DFT results

[DFT (PBE)] Ca2AsI (R-3m): calculated band gap = 1.8 eV
[PET-OMat-S (machine-learned potential)] PdPt3Si4 (Pm): compression modulus = 167 GPa
[DFT (LDA)] PbSnO2 (Pma2): V/N = 17 Å^3/atom
[PET-OMat-S (machine-learned potential)] wurtzite InSb, +1% biaxial strain in the (11-20) plane: total energy per atom referenced to zero strain = 1.680 meV/atom, average in-plane stress (tensile positive) = 0.717 GPa
[DFT (PBE)] K3Cl2I (P-6m2), at 4 GPa: conduction-band effective mass = 0.43 mₑ
[PET-OMAD-S (machine-learned potential)] Ta2CSi (R-3m): V/N = 14 Å^3/atom
[MACE-MPA-0 (machine-learned potential)] Ni6TlAlN2 (P4/mmm), +0.75% biaxial strain in the (001) plane: V/N = 11 Å^3/atom
[PBEsol+U] Cd2Mn3O8 (C2/m), +3% biaxial strain in the (010) plane, other dimensions held: largest single-site spin moment (m_max) = 3.013 μB
[EAM (force field)] ZrTi5 (P-6m2): V/N = 19 Å^3/atom
[EAM (force field)] PtNi2Cu4 (R3m), +2% uniaxial strain along [0001]: total energy per atom referenced to zero strain = 3.077 meV/atom, uniaxial stress (tension positive) = 4.090 GPa
[PET-OMAD-S (machine-learned potential)] Ag3Sb (Pmmn): E_f = 0.0 eV atom⁻¹; vs experiment: formation enthalpy = 0.841 kJ/mol (extrapolated from 350–500 K, at 298 K, by a solid-state galvanic cell)
[Stillinger-Weber (force field)] ZnHgSeTe (R3m) (remark: without LO-TO splitting): highest phonon wavenumber at q = 0 (without LO–TO splitting) = 306 1/cm
[PBE0@PBE] AgBiI4 (Imma), +3% shear strain between [100] and [001]: calculated minimum direct band gap = 2.949 eV; vs experiment: AgBiI4 (alloy, Fd-3m): smallest direct gap = 1.8 eV (film, UV-vis absorption)
[DFT (PBE)] Ge6Si5C (P3m1): mean density of states in a window of roughly ±0.4 eV centred on EF = 0.076 states/eV per atom
[PBE+D3(BJ)] In2GaAlO6 (R3) (remark: doubtful): mh* (harmonic average over directions) = 1.979 mₑ
[DFT (PBEsol)] MoSi2-type OsAl2, +0.8% biaxial strain in the (001) plane: calculated minimum direct band gap = 1.162 eV